First-principles data

HSE06 gives the TaW₂MoN₄(112̄0) surface (P6̄m2) (slab thickness = 5.7 Å) (remark: doubtful: it includes the strain energy of another functional's geometry) a surface energy of 2.52 J/m2.
N12 gives K₂NaCrF₆ (Fm3̄m) a largest spin moment on one atom of 2.752 μB.
vdW-DF gives a neutral Pt vacancy in VPt2S4Te2 (P-1) (36-atom cell, from the pure elements) (remark: doubtful: it includes the strain energy of another functional's geometry) a formation energy of 2.18 eV.
HSE06 predicts that an iodine substitutional on selenium (next to 1 Pt and 2 Ti) in TiPtS₂Se₂ (Pm) (1 of 8 replaced) has a calculated widest gap near the Fermi level of 0.540 eV and a calculated gap between filled and empty levels of 0.000 eV.
PBEsol predicts that TiCo₄Pt (F4̄3m) has a density of states within about 0.4 eV of the Fermi level of 1.300 states/eV per atom, a spin polarisation near the Fermi level of -59.58 % and a largest spin moment on one atom of 1.478 μB.
Measurements on undoped Bi2Se2Te (alloy, R-3m) find a band gap of 0.25 eV (ARPES at 10-80 K). HSE06+D3(BJ) gives a chlorine substitutional on selenium in tetradymite-type Bi₂Se₂Te (1 of 14 replaced) (remark: doubtful: the k-mesh, or the interpolation on it, may be too coarse) a calculated widest gap near the Fermi level of 1.136 eV.
HSE06 predicts that Al₂NP (Cm) has a formation energy of -0.88 eV/atom.
r2SCAN gives Au₃Cu₂Zn₃ (P6̄2m) a density of states within about 0.4 eV of the Fermi level of 0.286 states/eV per atom.
r2SCAN predicts that MoWCo₄Ni₂ (Cmmm) has a density of states within about 0.4 eV of the Fermi level of 1.089 states/eV per atom, a shear modulus (Hill average) of 129.9 GPa, a Young's modulus (Hill average) of 338.3 GPa, an energy of mixing from WCo2Ni and MoCo2Ni in the I4/mmm structure of -0.042 meV/atom, a Poisson's ratio (Hill average) of 0.302 and a longitudinal speed of sound in a polycrystal of 6.299 km/s.
MEAM (force field) gives the PdNi₄(100) surface (C2/m) (slab thickness = 10.8 Å) a surface energy of 1.79 J/m2.
r2SCAN predicts that a bromine substitutional on selenium in CdZn₄S₄Se (I4̄m2) (1 of 5 replaced) has a substitution energy of 1.60 eV.
HSE06 gives Mg3Cd2Zn3S8 (Pm) a calculated widest gap near the Fermi level of 2.950 eV and a calculated gap between filled and empty levels of 2.950 eV.